## LiReO4 in P42/nmc
r2SCAN results
V/N: 14.8 Å^3/atom
observed: LiReO4 (P-1): volume = 14.47 Å³/atom (diffraction)